Simulation summary

crystal & symmetry & system & method & remark & result & measured \\
\hline
monoclinic Cs4Fe2O5 & C2/c & - & r²SCAN+U+rVV10 & - & volume per atom 22 Å³/atom & - \\
Ra3Sr3Sb2N2 & P63/mmc & - & r²SCAN+rVV10 & - & crystal density 6.41 g/cm³; signed distance to the hull of all other phases (positive above) 37 meV atom⁻¹; cohesive energy (E_coh) 3.62 eV/atom & - \\
tetragonal Sc4FeAl3 & P4/mmm & - & DFT (r2SCAN) & the magnetic order is undecided & largest local moment 2.25 μ_B; magnetization 0.08 T; magnitude of the spin polarisation of the Fermi-level density of states 17 %; energy of the lowest non-ferromagnetic order relative to the ferromagnetic state 2 meV per magnetic atom & - \\
cubic Mn3Pt12Ga & Im-3m & - & DFT (r2SCAN) & - & computed energy band gap 0.0 eV & - \\
MnPd12Cu6 & R-3 & - & r²SCAN, with independent particles & - & imaginary refractive index k of the film at 193 nm 1.54; Re(ñ) of the film at 193 nm 0.98 & - \\
wolframite-type MgWO4 & P2/c & - & hybrid DFT (HSE06) & - & computed energy band gap 4.9 eV & band gap = 4.06 eV (wolframite, monoclinic) \\
calcite-type FeBO3 & - & gap: HSE06, wavelength: 221, period: 114, width: 34, height: 172 & Meep, on r²SCAN with the gap of HSE06 & - & wire-grid polarizer extinction ratio at 221 nm 36.2 dB; optical transmission through the wire-grid polarizer (WGP) at 221 nm 28 % & - \\
Zr5In3C & P63/mcm & - & r²SCAN, with independent particles & - & imaginary refractive index k of the film at 365 nm 2.16; Re(ñ) of the film at 365 nm 2.28 & - \\
rhombohedral Zn3Cr3O8 & R-3m & - & r²SCAN+U & - & modulus of elasticity 192 GPa & - \\
orthorhombic InO(OH) & Pmn21 & - & AMSET without the carriers' screening of phonons (r²SCAN's bands fitted to HSE06's, with spin-orbit coupling) & - & fraction of hole scattering due to polar phonons in the pure crystal at 600 K 93 %; p-type power factor anisotropy at 600 K (AMSET, best-axis peak over worst-axis value at the same doping) 1.5; AMSET best-axis power factor S²σ at optimal hole doping at 600 K 5.1 μW/(cm K²); AMSET-predicted p-type electrical conductivity at a carrier density of 10¹⁹ cm⁻³ and T = 600 K 1 S/cm; AMSET carrier mobility at a p-type doping level of 10¹⁹ cm⁻³ and T = 600 K 1 cm²/(V s) & - \\
trigonal Mg2ZrN2 & P-3m1 & - & rev-vdW-DF2 & - & volume per atom 14 Å³/atom & - \\
monoclinic KLiZnO2 & C2/m & - & r²SCAN, at 300 K with vibrations & - & equilibrium volume at room temperature (r2SCAN + phonons) 13.00 Å³/atom & - \\
pyrochlore Lu2Ge2O7 & Fd-3m & - & a fit to the RPA's screening (on r²SCAN's bands) & - & range-separation parameter μ 1.50 Å⁻¹ & - \\
RhPt3Bi8 & P2/m & (100) surface & r²SCAN+rVV10 & - & surface energy σ 0.9 J m-2 & - \\
tetragonal Cd4BeTe5 & I-4 & - & DFT (r2SCAN) & - & bulk modulus B 43 GPa & - \\
monoclinic Cu2CdGeSe2S2 & C2 & - & r²SCAN+rVV10 & - & crystal density 5.26 g/cm³; signed distance to the hull of all other phases (positive above) 12 meV atom⁻¹; cohesive energy (E_coh) 3.60 eV/atom & - \\
hexagonal LaHBr2 & P63/mmc & - & r²SCAN+rVV10 & - & aa component of the lattice thermal conductivity tensor at room temperature (BTE with r2SCAN force constants) 8.90 W/(m·K); lattice contribution to the thermal conductivity along b at room temperature (Boltzmann transport, r2SCAN meta-GGA) 8.90 W/(m·K); lattice thermal conductivity along the c axis at room temperature (BTE, r2SCAN) 1.22 W/(m·K); r2SCAN BTE mean free path Λ50 at 50% thermal conductivity accumulation at room temperature 39.8 nm; direction-averaged phonon thermal conductivity of the isotopically pure crystal at room temperature from the Boltzmann transport equation with r2SCAN 6.45 W/(m·K); four-phonon scattering rate of heat-carrying phonons normalized to their total rate at room temperature (Boltzmann equation, r2SCAN functional) 10.8 % & - \\
Sc4AsS3 & I4/mmm & - & DFT (r2SCAN) & - & crystal density 3.94 g/cm³; signed distance to the hull of all other phases (positive above) 9 meV atom⁻¹; electronic DOS g(EF) 0.45 per eV per atom & - \\
orthorhombic PbGa2Te2Se2 & Cccm & - & r²SCAN+rVV10 & - & crystal density 6.19 g/cm³; signed distance to the hull of all other phases (positive above) 33 meV atom⁻¹; cohesive energy (E_coh) 3.33 eV/atom & - \\
monoclinic CuCdGaS3 & Cm & - & AMSET without the carriers' screening of phonons (r²SCAN's bands fitted to HSE06's, with spin-orbit coupling) & - & fraction of hole scattering due to polar phonons in the pure crystal at 600 K 91 %; p-type power factor anisotropy at 600 K (AMSET, best-axis peak over worst-axis value at the same doping) 46.4; AMSET best-axis power factor S²σ at optimal hole doping at 600 K 24.0 μW/(cm K²); AMSET-predicted p-type electrical conductivity at a carrier density of 10¹⁹ cm⁻³ and T = 600 K 18 S/cm; AMSET carrier mobility at a p-type doping level of 10¹⁹ cm⁻³ and T = 600 K 11 cm²/(V s) & - \\
tetragonal ThOSe & P4/nmm & - & r²SCAN+rVV10 & - & volume per atom 19 Å³/atom & volume = 18.88 Å³/atom (100 K, diffraction) \\
tetragonal VMoO5 & P4/n & - & Boltzmann equation in r²SCAN+U+rVV10 & without scattering by spins & smallest principal value of the lattice thermal conductivity tensor at room temperature from the Boltzmann transport equation with r²SCAN+U 2.93 W/(m·K); ratio of maximum to minimum directional lattice thermal conductivity at room temperature from the Boltzmann transport equation with r2SCAN+U 2.44; Tr(κph)/3 at room temperature from the phonon Boltzmann equation at the r2SCAN+U level 5.73 W/(m·K); r²SCAN+rVV10+U κl,avg at room temperature and grain size d = 50 nm 3.5 W/(m·K) & - \\
hexagonal LiSiB & P63mc & carriers: electrons, per-atom: 0.1 & DFT (r2SCAN) & - & Tc at 0.1 e/atom electron doping (r2SCAN) 35.3 K; r2SCAN-based critical temperature for superconductivity in anisotropic theory under n-type doping of 0.1 electrons per atom 36.8 K; EPC constant λ at an n-type doping level of 0.1 electrons/atom (r2SCAN) 1.34; logarithmic moment ω_log of the r2SCAN Eliashberg spectral function at a doping level of 0.1 e⁻/atom 28.1 meV & - \\
orthorhombic Na3Cd2Cl7 & Cmc21 & - & hybrid DFT (HSE06) & - & computed energy band gap 4.6 eV & - \\
triclinic CuZn2V2O8 & P-1 & - & hybrid DFT (HSE06) & - & mean free path above which phonons carry half of the heat at room temperature (Boltzmann transport, HSE06) 38.5 nm; fractional four-phonon scattering rate Γ4/Γ_tot of heat-carrying phonons at room temperature from the HSE06 Boltzmann transport equation (BTE) 8.6 % & - \\
cubic PbPo & Fm-3m & - & Boltzmann equation in the hybrid HSE06 & - & phonon ⟨Γ/ω⟩ at room temperature (HSE06, BTE) 11.50 % & - \\
K4Hf5O12 & P-3m1 & - & hybrid DFT (HSE06) & - & ΔEf -3.1 eV/atom & - \\
monoclinic Sn5Se7 & C2/m & - & Boltzmann equation in r²SCAN+rVV10 & without scattering by electrons & κL anisotropy (max/min) at room temperature from the r²SCAN phonon BTE 3.56; minimum principal component of κph(300 K) from the BTE at the r²SCAN level 0.49 W/(m·K); BTE-calculated mean phonon thermal conductivity κph at room temperature using the r²SCAN functional 0.97 W/(m·K); mean phonon thermal conductivity κph at room temperature and 20 nm grain size calculated using r2SCAN with van der Waals corrections 0.678 W/(m·K) & - \\
orthorhombic Bi2ZnB2O7 & Pba2 & - & hybrid DFT (HSE06) & - & net magnetic moment μ 0.0 μ_B/atom & - \\
Al2Mo3O12 & Pbcn & - & hybrid DFT (HSE06) & - & computed energy band gap 5.4 eV & - \\
rocksalt BaO & Fm-3m & - & a thermal average over PBEsol's bands (fitted to HSE06's) & - & HSE06 conductivity effective mass of electrons 0.515 mₑ & - \\
orthorhombic Mn5Co & Cmmm & - & DFT (r2SCAN) & - & ΔEf -0.1 eV/atom & - \\